Computed values

| formula | symmetry | system | functional | result | experiment |
|---|---|---|---|---|---|
| Ta5P6 | P63/mcm | - | SevenNet-0 (machine-learned potential) | min. optical phonon freq. at Γ (imag. as negative) -42.34 1/cm | - |
| LuYAl₂O₆ | Fm3̄m | 8 GPa | PET-OMat-S+D3(BJ) (machine-learned potential) | volume per atom 9.6 Å3/atom | - |
| Co₃GeSnS₂ | R3̄m | - | PBEsol | total magnetic moment per atom 0.07 μB/atom | - |
| Pb2PH | P3m1 | - | vdW-DF-cx | volume per atom 23.6 Å3/atom | - |
| CoNi₄Cu₅ | P6̄m2 | +3% biaxial strain in (0001), no Poisson relaxation | AM05 | total magnetic moment per atom 0.19 μB/atom | - |
| Sr₄CuCoN₄ | C2/m | biaxially strained by -0.5% in the (001) plane | PBEsol | volume per atom 17.5 Å3/atom | - |
| ordered In₀.₂Sc₀.₈N | I4/m | - | r²SCAN+D3(BJ)-ATM | theoretical Eg^dir 1.832 eV | - |
| tin diselenide | Fd3̄m | lattice parameters set to SnS₂ values | PBEsol | ⟨dNN⟩ 2.670 angstrom; mean bond length between the Se site and its 3 nearest neighbours 2.670 angstrom | - |
| zirconium silicate | F4̄3m | - | HSE03 | theoretical energy gap 6.14 eV | ZrSiO4 (I41/amd): band gap = 7.1 eV (estimate from synchrotron-excited luminescence spectra) |
| Lu₂ScIn₉ | P3̄m1 | - | PBEsol | N(E) within ~0.4 eV of EF 0.437 states/eV per atom | - |
| ordered In₀.₅Ga₀.₅Sb₀.₅As₀.₅ | Pmm2 | - | PBE | bulk modulus K 46 GPa | - |
| AgInTeSe | I2₁2₁2₁ | - | MACE-MPA-0 (machine-learned potential) | volume per atom 32.0 Å3/atom | - |